Simulation summary

Compound, Space group, Case, Method, Remark, Mean atomic volume [Å^3/atom], experiment
InAlZnO4, No. 160, -, DFT-LDA, -, 11, -
Ba2Pd4PSb3, No. 99, -, GGA-PBE, -, 25, -
Cd2Zn3S4Se, No. 160, P = 1.5 GPa, r²SCAN, -, 22, -
niobium diarsenide, No. 139, -, PBE+D3(BJ), -, 16, "NbAs2 (C2/m): volume = 18.01 Å³/atom (295 K, diffraction)"
AuAg12In3, No. 47, -0.8% uniaxial strain parallel to [010], GGA-PBEsol, -, 17, -
InGaAl2O6, R3, -, GGA-PBE, -, 10, -
YScInN3, No. 107, "biaxial ε_∥ = +1.5%, (110) plane", PET-OMat-S (machine-learned potential), -, 13, -
In2SeS, P3m1, P3m1 order with 33% unlike pairs, PET-OMat-S+D3(BJ) (machine-learned potential), -, 28, -
Sn2GeSi, No. 160, "biaxial ε_∥ = +1.2%, (0001) plane", GGA-PBE, -, 30, -
C15 HfZn2, No. 227, -, PET-MAD-S 1.6 (machine-learned potential), -, 16, volume = 16.34 Å³/atom (diffraction)
AuSbAsCl, R3m, -, MACE-MPA-0 (machine-learned potential), doubtful: it relaxed to a cell whose proportions differ from the given one's by over 8%, 30, -
MgCd2HgTe4, No. 6, -1.5% uniaxial strain parallel to [010], GGA-PBEsol, -, 34, -